We ran r2SCAN on YCuAu2 (P4/mmm) and found that its volume is 19.1 Å³ per atom.

When hexagonal W$_2$RuAl$_3$ (P6$_3$/mmc) is calculated with r2SCAN, the volume is 14.3 Å³ per atom.

When monoclinic TaWMo$_2$ (C2/m) is calculated with HSE06, the volume is 16.1 Å³ per atom.

When tetragonal La$_2$MnO$_4$ (I4/mmm) is calculated with HSE12, the volume is 14.3 Å³ per atom.

We ran MACE-MPA-0 (machine-learned potential) on Al4Ga (I4/m) and found that its volume is 16.7 Å³ per atom.

We ran PBEsol on chalcopyrite AgGaS$_2$ (I-42d) (biaxial ε$_∥$ = -3%, (110) plane) and found that its volume is 20.3 Å³ per atom. When unstrained AgGaS2 (I-42d) is measured, the volume is 21.30 Å³/atom (diffraction).

We ran PET-OMat-S (machine-learned potential) on TiCu2Al (Fm-3m) and found that its volume is 13.6 Å³ per atom. Experiment gives TiCu2Al (Fm-3m) a volume of 13.66 Å³/atom (diffraction).

When monoclinic CuAgB$_2$S$_2$Se$_2$ (C2) is calculated with PET-OMat-S (machine-learned potential), the volume is 16.8 Å³ per atom.

We ran PBEsol on cubic RuPdP (F-43m) and found that its volume is 14.1 Å³ per atom.

We ran PBEsol on 3R-AgAlO$_2$ (-2.25% uniaxial strain parallel to [1-100]) and found that its volume is 10.8 Å³ per atom. Measurements on unstrained AgAlO2 (P63/mmc) find a volume of 11.09 Å³/atom (diffraction).

When monoclinic Hf$_2$TiS$_5$Se (Cm) (+3% uniaxial strain parallel to [100]) is calculated with HSE06+D3(BJ), the volume is 21.0 Å³ per atom.

When Cu3Au-type HfIr$_3$ is calculated with mBEEF, the volume is 14.7 Å³ per atom. Experiment gives it a volume of 15.13 Å³/atom (diffraction).

We ran HSE06 on tetragonal BaGa$_4$Si$_3$ (P4/mmm) and found that its volume is 20.4 Å³ per atom.

When triclinic Ga$_4$Te$_3$Se$_3$ (P1) is calculated with HSE06, the volume is 29.1 Å³ per atom.

We ran SevenNet-l3i5 (machine-learned potential) on orthorhombic Al$_2$Ga$_2$N$_2$PAs (Fmm2) and found that its volume is 15.8 Å³ per atom.

We ran HSE06 on rhombohedral KRhSe$_2$ (R3m) and found that its volume is 22.9 Å³ per atom.

When orthorhombic Sr$_2$ZnSi (Amm2) is calculated with PBEsol, the volume is 28.6 Å³ per atom.

When tetragonal SrNi$_2$Si$_2$ (I4/mmm) is calculated with MACE-MPA-0 (machine-learned potential), the volume is 16.9 Å³ per atom.

When monoclinic CuNbO$_3$ (C2/m) is calculated with PBEsol, the volume is 13.8 Å³ per atom. Experiment gives it a volume of 13.54 Å³/atom (diffraction).

When CsInSe (Cmcm) is calculated with BEEF-vdW, the volume is 40.1 Å³ per atom.

When trigonal LiInS$_2$ (P3m1) is calculated with HSEsol, the volume is 19.9 Å³ per atom. When LiInS2 (Pna21) is measured, the volume is 22.43 Å³/atom (diffraction).

We ran r2SCAN on wurtzite GaP (P63mc) (-2.25% biaxial strain in the (11-20) plane) and found that its volume is 19.6 Å³ per atom. Experiment gives unstrained GaP (F-43m) a volume of 20.24 Å³/atom (diffraction).

We ran MS0 on Zr4C3N (P4/mmm) and found that its volume is 12.8 Å³ per atom.

We ran PBEsol on tetragonal Au$_4$Zn$_3$ (I4/mmm) and found that its volume is 15.8 Å³ per atom.